With r2SCAN+D3(BJ)-ATM, we obtain for a neutral vacancy on the Zr sublattice (site 2 of 2) in MgZrTiO5 (space group Cm) (48-atom cell, chemical potentials of the pure elements) a defect formation energy of 17.09 eV.
Calculations on the (100) face of beta-silver aluminium oxide (13.4-Å-thick slab) with r²SCAN yield an ionization energy of 5.45 eV.
Calculations on the (10-11) face of V2Mo3 (space group R-3m) (3.6-Å-thick slab) with PBEsol yield a vacuum work function of 3.86 eV.
Calculations on W6Mo (space group Fmmm) with r²SCAN yield an electronic density of states near the Fermi level (within about 0.4 eV) of 0.470 states/eV per atom.
Calculations on a sheet of TaMo3ReS10 (space group Cm) (N = 2 layers) with r2SCAN+rVV10 (remark: doubtful) yield an ionization energy of 5.25 eV.
With r²SCAN, we obtain for Sn5Ge3Si4 (space group P1) a cell length a of 4.210 angstrom, a length of lattice vector b of 7.321 angstrom and a cell parameter along the c axis of 11.18 angstrom.
Calculations on the (11-20) face of SrAu3 (space group R-3m) (9.3-Å-thick slab) with PBEsol yield an electronic density of states near the Fermi level (within about 0.2 eV) of 0.290 states/eV per atom.
When SnSe (alpha-SnSe, GeS type, orthorhombic Pnma) is measured, the bulk modulus is 31.1 GPa (synchrotron powder XRD in DAC). With r²SCAN, we obtain for rock-salt tin(II) selenide a bulk modulus B of 53 GPa.
With r2SCAN+rVV10, we obtain for Al-site Au in Ti2AlC MAX phase (space group P6_3/mmc) (substituted fraction x = 1/8) an electronic density of states near the Fermi level (within about 0.4 eV) of 0.441 states/eV per atom.
With PBEsol+SOC, we obtain for FeCo3Pt (space group P2_1/m) an electronic density of states near the Fermi level (within about 0.2 eV) of 0.981 states/eV per atom, a highest spin moment of any atom of 2.721 Bohr magnetons and a largest magnitude of the atomic orbital moment μ_L of 0.080 Bohr magnetons.
Calculations on the (001) face of Ni8Sn2Sb (space group Immm) (5.5-Å-thick slab) with r²SCAN yield an average nearest-neighbour interatomic distance of 2.500 angstrom, a distance between the top and bottom atomic planes of the slab of 3.704 angstrom and a minimum interatomic distance of 2.474 angstrom.
With HSE06, we obtain for the (11-20) face of In3GaTe4 (space group R-3m) (6.4-Å-thick slab) (remark: doubtful: it includes the strain energy of another functional's geometry) a surface formation energy of 0.26 J/m2.